[SevenNet-l3i5 (machine-learned potential)] Ba2H6CoO6 [P21/c], +1.2% biaxial strain in the (010) plane: volume = 11.3 Å³/atom [observed: unstrained Ba2H6CoO6 (P21/c): volume 10.73 Å³/atom (298 K, diffraction)]
[WC] TaNb3C2N2 [Pmm2], biaxially strained by +0.5% in the (001) plane: density of states within about 0.2 eV of the Fermi level = 0.560 states/eV per atom
[MACE-MPA-0 (machine-learned potential)] CdZnIn4O8 [F-43m]: shear modulus (Hill average) = 49.42 GPa, Young's modulus (Hill average) = 131.6 GPa, elastic constant C11 = 178.0 GPa, elastic constant C12 = 106.6 GPa, elastic constant C44 = 61.46 GPa
[PBEsol] L12 Ni3Mn, biaxially strained by -1% in the (111) plane: magnetic moment = 1.12 μB/atom [observed: unstrained Ni3Mn (Pm-3m): saturation moment per atom 1.015 μB (ordered, annealed 3 weeks at 470 C, extrapolated to infinite field and 0 K, specific magnetization)]
[rSCAN] Sn2Ge2SeTe3 [Pm]: calculated smallest direct gap = 0.543 eV
[CHGNet 0.3.0 (machine-learned potential)] WNbO4 [P-421m] (remark: doubtful: it relaxed to a cell whose proportions differ from the given one's by over 8%; without LO-TO splitting): highest zone-center phonon = 558 cm-1
[HSE06@PBE] YLuSe2F2 [R-3m], biaxially strained by -0.8% in the (0001) plane: calculated band gap = 2.69 eV
[r²SCAN] Ni2AuIn3 [Cmmm]: density of states within about 0.2 eV of the Fermi level = 0.492 states/eV per atom
[PBEsol] Sc4InN5 [R-3m], biaxially strained by -1.5% in the (0001) plane: lattice constant a = 3.150 Å, lattice constant c = 39.14 Å, density = 5.401 g/cm³, mean distance to the nearest neighbour = 2.228 Å, shortest distance from N to its first shell of neighbours = 2.207 Å, longest distance from N to its first shell of neighbours = 2.286 Å
[PBE] Hf5TaCN5 [P3m1], at 8 gigapascals: volume = 11.4 Å³/atom
[GLLB-SC] Sr2Br3I [P-6m2], biaxially strained by +1.5% in the (10-10) plane: hole mass (harmonic mean over directions) = 3.024 m_e
[PBEsol] NaLaTi2O6 (sodium lanthanum titanate) [P4/mmm], [110]–[001] shear strain: +3.38% (remark: doubtful): electron effective mass = 0.60 m_e
[PBEsol] LiBiO3 (lithium bismuthate) [R-3], using the LiNbO3 cell parameters: electron effective mass = 0.37 m_e
[r2SCAN+rVV10] KBiHf2O6 [I-42m]: formation energy = -2.90 eV/atom
[r²SCAN] CuGaS2 [R3m]: volume = 17.4 Å³/atom [observed: CuGaS2 (I-42d): volume 18.75 Å³/atom (diffraction)]
[r²SCAN] SnO (tin(II) oxide), sheet, using the PbO cell parameters: mean distance to the nearest neighbour = 2.104 Å, height between the outermost atoms = 2.581 Å, mean distance from the Sn site to its 4 nearest neighbours = 2.301 Å
[LDA] Zn3SSe2 [P3m1]: electron effective mass = 0.11 m_e
[PBEsol] SnGeSi2O8 [Pm], +2% biaxial strain in the (001) plane, other dimensions held: calculated smallest direct gap = 1.790 eV
[LDA] InGa3P4 [R3m], -2.4% uniaxial strain along [1-100]: electron effective mass = 0.25 m_e
[GLLB-SC] Al2InN3 [Cmc21], biaxially strained by +1.5% in the (001) plane: calculated smallest direct gap = 3.390 eV
[PET-MAD-S 1.6 (machine-learned potential)] WTi3S3Se5 [Pm] (remark: doubtful: it includes the strain energy of another functional's geometry): formation energy = -1.08 eV/atom
[MACE-MPA-0 (machine-learned potential)] Ga2AlBAs4 [Pm]: volume = 21.2 Å³/atom
[PBE+D3(BJ)] Si2GeO6 [C222], biaxially strained by +2% in the (010) plane: electron effective mass = 0.55 m_e
[HSE06@PBE] CdZn2O3 [P63mc], uniaxial strain ε = +0.8% along [0001]: calculated smallest direct gap = 1.626 eV